First-principles data

M08-SO run on Sb2S2Se in #160 finished: computed direct gap Eg,dir = 2.357 eV; vs measured: Sb2S2Se (alloy, Pnma): band gap = 1.42 eV (film, optical transmission)
B3PW91 run on K2NiF4-type Ca2SiO4, ε = +2.4% along [110], all other strain components zero finished: computed direct gap Eg,dir = 7.183 eV
DFT (LDA) run on BiCuSeO in #129 finished: computed direct gap Eg,dir = 0.326 eV
GW (G₀W₀@HSE06) run on TaRhGe in #216 finished: computed direct gap Eg,dir = 2.182 eV
TASK run on PbTi2O5 in #59 finished: computed direct gap Eg,dir = 3.389 eV
hybrid DFT (HSE06) run on Sr3Ta2O8 in #166, at the lattice parameters of Ba3Ta2O8 finished: computed direct gap Eg,dir = 5.343 eV
DFT (r2SCAN) run on HfTeH2 in #160 finished: computed direct gap Eg,dir = 1.069 eV
DFT (r2SCAN) run on ZnAlAsS in R3m finished: computed direct gap Eg,dir = 1.818 eV
r²SCAN+SOC run on La2GeMoO8 in #82, +0.8% (001) biaxial strain finished: computed direct gap Eg,dir = 2.967 eV
rVV10 run on BP in #187, ε = -3% along [1-100], all other strain components zero finished: computed direct gap Eg,dir = 0.782 eV; vs measured: BP (F-43m): smallest direct gap = 4.25 eV (film, photo- and electroreflectance)
GW (G₀W₀@r²SCAN) run on Cd3SnS3Te in #160, at the lattice parameters of Cd3ZnS3Te finished: computed direct gap Eg,dir = 1.816 eV
DFT (PBEsol) run on NaIrTe2 in #194, -1.5% (0001) biaxial strain finished: computed direct gap Eg,dir = 0.680 eV
LC-ωPBE run on ZnPbP2 in #115, at the lattice parameters of ZnSnP2 (remark: doubtful) finished: computed direct gap Eg,dir = 4.856 eV
hybrid DFT (HSE06) run on LaGaCO in #166 finished: computed direct gap Eg,dir = 1.710 eV
hybrid DFT (HSE06) run on ordered Sc0.75In0.25N in #123, under uniaxial strain of +1.5% in the [001] direction finished: computed direct gap Eg,dir = 1.401 eV
r²SCAN50 run on In6GaAs7 in R3m finished: computed direct gap Eg,dir = 2.580 eV
PBEsol+SOC run on Mg3SSe2 in Immm, +1% biaxial strain in the (001) plane finished: computed direct gap Eg,dir = 2.004 eV
r²SCAN-L run on ZrS3 in #11, under uniaxial strain of +1.5% in the [010] direction finished: computed direct gap Eg,dir = 1.548 eV; vs measured: unstrained ZrS3 (ZrSe3 type, P21/m): smallest direct gap = 2.57 eV (single crystal, E perpendicular to b, optical absorption)
hybrid DFT (HSE06) run on Ge5Si in #164 finished: computed direct gap Eg,dir = 0.590 eV
optB88-vdW run on YCuSnS3 in P21/m finished: computed direct gap Eg,dir = 1.577 eV
ωB97X run on CsCdAs in C2/m finished: computed direct gap Eg,dir = 4.769 eV
hybrid DFT (HSE06) run on Cs2YScS4 in P-3m1 finished: computed direct gap Eg,dir = 3.595 eV
CAM-B3LYP run on ordered Mg0.75Cd0.25O in #187 finished: computed direct gap Eg,dir = 6.250 eV
hybrid DFT (HSE06) run on NbGaCl6 in #148 finished: computed direct gap Eg,dir = 2.028 eV
hybrid DFT (HSE06) run on KAgO2 in C2/c, +0.5% biaxial strain in the (001) plane finished: computed direct gap Eg,dir = 3.203 eV
hybrid DFT (HSE06) run on Mg7Se6Te in #160 finished: computed direct gap Eg,dir = 2.353 eV, directionally averaged hole effective mass (harmonic mean) = 0.505 m₀
hybrid DFT (HSE06) run on NaAg2TlCl6 in #146 finished: computed direct gap Eg,dir = 2.325 eV
DD-r²SCANH run on RbBTiO4 in F-43m finished: computed direct gap Eg,dir = 7.481 eV
r²SCAN+rVV10 run on ordered Cd0.8Hg0.2Se in #119 finished: computed direct gap Eg,dir = 0.591 eV
DFT (LDA) run on Ti2Pt2TlSb in #122 finished: computed direct gap Eg,dir = 0.687 eV
DFT (PBEsol) run on ordered Sc0.5Ga0.5N in #164 finished: computed direct gap Eg,dir = 0.924 eV
hybrid DFT (HSE06) run on MgCdZn3S5 in #160 finished: computed direct gap Eg,dir = 2.893 eV